First-principles data

vdW-DF-cx run on zircon-type scandium phosphate finished: average volume per atom = 10.5 Å3/atom [observed: volume = 10.43 Å³/atom (diffraction)]
r2SCANh run on double perovskite Sr₂YbNbO₆ finished: average volume per atom = 13.8 Å3/atom [observed: volume = 13.83 Å³/atom (295 K, diffraction)]
r2SCAN+rVV10 run on α-cobalt(II) iodide (P3̄m1, No. 164) finished: calculated direct band gap = 1.09 eV
PBE run on A15 niobium-germanium (Pm3̄n, No. 223) finished: longitudinal sound speed = 5.44 km/s, shear wave velocity = 2.61 km/s, Debye temperature (Θ_D) = 338 K [observed: longitudinal speed of sound = 5.78 km/s (300 K), transverse speed of sound = 2.9 km/s (300 K), Debye temperature = 302 K (calorimetric, low-temperature specific heat)]
mBJ run on PdSe (P42/mbc), on the r2SCAN structure finished: calculated direct band gap = 0.63 eV
revPBE run on Cs₃Cu₂I₅ (Pnma, No. 62) (remark: it relaxed far from the starting structure) finished: enthalpy of formation = -1.02 eV atom⁻¹
HSE06 run on vacancy-ordered double perovskite Cs2TeBr6 (Fm-3m) finished: calculated direct band gap = 3.00 eV
PET-OMat, Reuss's bound at 300 K, on a structure that the potential relaxed and DFT didn't run on antifluorite Na2S (Fm-3m) finished: bulk modulus = 23 GPa [observed: bulk modulus = 49.4 GPa (antifluorite, isothermal, literature value used as model input)]
rev-vdW-DF2 run on rutile-type iridium oxide finished: length of lattice vector a = 4.502 Å, lattice constant c = 3.177 Å [observed: a = 4.498, c = 3.154 Å (tetragonal)]
optB86b-vdW run on NbMn2 (P63/mmc) finished: length of lattice vector a = 4.777 Å, lattice constant c = 7.860 Å [observed: a = 4.87, c = 7.96 Å (MgZn2 type (C14))]
r2SCAN run on Ba₄Ru₃O₁₀ (Cmce, No. 64) finished: polycrystalline shear modulus G = 48.4 GPa, isotropic modulus of elasticity E = 126 GPa, elastic constant C11 = 184 GPa, elastic constant C12 = 76.6 GPa, elastic constant C13 = 68.1 GPa, elastic constant C44 = 51.3 GPa
RPBE run on brannerite-type magnesium metavanadate (C2/m, No. 12) (remark: it relaxed far from the starting structure) finished: average volume per atom = 16.9 Å3/atom [observed: volume = 11.28 Å³/atom (diffraction)]